IrWO5 (space group Amm2) | PET-OMat-S (machine-learned potential) | frequency of the lowest Γ-point optical mode (negative values denote imaginary frequencies): 88.15 cm-1
titanium dioxide(B), (100) facet, film 11.6 angstroms in thickness | DFT-r2SCAN (remark: doubtful: the cell's symmetry or starting geometry may have kept it from a lower structure) | electron affinity (EA): 4.2 eV [measured: TiO2 (phase not stated): electron affinity 3.9 eV]
Mg2O3Zn (space group P-3m1, trigonal), (10-10) facet, film 5.2 angstroms in thickness | DFT-HSE06 | calculated band-gap energy: 2.7 eV
KLuS2 (potassium lutetium sulfide) (space group C2/m, monoclinic), chlorine dopant on a sulfur site, doped at 1 in 18, biaxially strained by -1.5% in the (10-10) plane | DFT-PBEsol | a: 6.813 Å | cell parameter along the b axis: 3.850 Å | unit cell dimension c: 7.464 Å | average distance from the dopant site to its 3 nearest neighbors: 2.820 Å | relative change in volume per atom: -0.256 %
Gd2O3 (gadolinium oxide), (0001) film, about 12 Å thick, with selenium in place of the outermost oxygen | DFT-PBEsol | E_vac − E_VBM: 6.3 eV
chalcopyrite lithium indium telluride (space group I-42d, tetragonal), neutral lithium vacancy, 32 atoms/cell | DFT-r2SCAN | mean outward relaxation of the nearest neighbours around the defect: -0.141 Å | maximum change in position of a host atom: 0.150 Å
CuSe2 (space group Pnnm) | DFT-PBE (remark: doubtful: it includes the strain energy of another functional's geometry) | formation energy per atom: -0.1 eV atom⁻¹ [measured: formation enthalpy -43.1 kJ/mol, or -0.149 eV per atom (at 298 K, by calorimetry)]
As2NiO6 (space group P-31m, trigonal), (11-20) facet, film 7.3 angstroms in thickness | DFT-PBE | net magnetic moment μ: 0.2 Bohr magnetons per atom
SnS2 (tin disulfide) (space group Fd-3m, cubic), (001) facet, film 10.4 angstroms in thickness | DFT-r2SCAN | electron affinity (EA): 5.0 eV [measured: SnS2 (2H polytype, hexagonal layered, P-3m1): electron affinity 4.16 eV (single crystal, (001) face, 300 K, IPES and XPS secondary electron cut-off)]
HfN3NbZr (space group Imm2, orthorhombic), (010) facet, film 8.9 angstroms in thickness | DFT (LDA) (remark: doubtful: it includes the strain energy of another functional's geometry) | specific surface energy: 2.0 J/m^2
CrB-type calcium monosilicide, (001) facet, film 7.7 angstroms in thickness | DFT-PBEsol | electron work function: 3.5 eV
HfO2 (hafnium oxide), (100) film, film thickness ~10 Å | DFT-PBE | electron affinity (EA): 3.5 eV